{"formula": "PbCu₃InS₄", "sg": "#40", "case": "lattice fixed to that of BaCu₃InS₄", "xc": "AM05", "calculated minimum vertical band gap [eV]": 0.770}
{"formula": "ordered MgSb₀.₅As₁.₅", "sg": "#36", "xc": "GW (G0W0@PBEsol)", "calculated minimum vertical band gap [eV]": 1.184}
{"formula": "CaSnSb₂O₈", "sg": "#12", "xc": "HSEsol", "calculated minimum vertical band gap [eV]": 2.372}
{"formula": "Ca₃SiO", "sg": "#74", "case": "under uniaxial strain of +2% in the [100] direction, other dimensions fixed", "experiment": "unstrained Ca3SiO (Imma): band gap 0.87 eV (powder, diffuse reflectance)", "xc": "evGW@r2SCAN", "calculated minimum vertical band gap [eV]": 0.926}
{"formula": "Cd₅Zn₂Se₇", "sg": "#160", "xc": "optPBE-vdW", "calculated minimum vertical band gap [eV]": 0.531}
{"formula": "GeCl₂Br₂", "sg": "#15", "case": "pressurized to 4.5 GPa", "xc": "r2SCAN+D3(BJ)", "calculated minimum vertical band gap [eV]": 3.508}
{"formula": "β-beryllium oxide", "case": "under biaxial strain of +3% in the (100) plane, other dimensions fixed", "experiment": "unstrained BeO (P63mc): band gap 10.6 eV", "xc": "DFT-HSE06", "calculated minimum vertical band gap [eV]": 8.604, "hole effective mass (harmonic mean over directions) [m₀]": 1.244, "median optical excitation energy [eV]": 15.89, "strain-induced change in total energy [meV per atom]": 19.63, "average in-plane stress (tensile positive) [GPa]": 14.35}
{"formula": "Li2HfS2Se", "sg": "C2/m", "xc": "DFT-HSE06", "calculated minimum vertical band gap [eV]": 2.033}
{"formula": "montroydite (mercury(II) oxide)", "sg": "#62", "xc": "rev-vdW-DF2", "calculated minimum vertical band gap [eV]": 1.405}
{"formula": "PbTiP₂O₈", "sg": "#12", "xc": "rev-vdW-DF2", "calculated minimum vertical band gap [eV]": 2.588}
{"formula": "InAl5Sb6", "sg": "Pm", "case": "-0.5% biaxial strain in the (001) plane", "xc": "HSE06@PBE", "calculated minimum vertical band gap [eV]": 1.767}
{"formula": "AgGa₂S₃Br", "sg": "#8", "xc": "DFT-r2SCAN", "calculated minimum vertical band gap [eV]": 1.789}
{"formula": "Mo4S6TeSe", "sg": "P1", "xc": "HSE06+D3(BJ)", "calculated minimum vertical band gap [eV]": 1.930}
{"formula": "AlIn₂Se₃", "sg": "#1", "xc": "HSE06+D3", "calculated minimum vertical band gap [eV]": 1.825}
{"formula": "SrSc₂S₃O", "sg": "#36", "case": "+2.25% (001) biaxial strain", "xc": "vdW-DF2", "calculated minimum vertical band gap [eV]": 1.435}
{"formula": "Al6N2P3As", "sg": "P3m1", "case": "at 4 GPa", "xc": "DFT-HSE06", "calculated minimum vertical band gap [eV]": 0.232}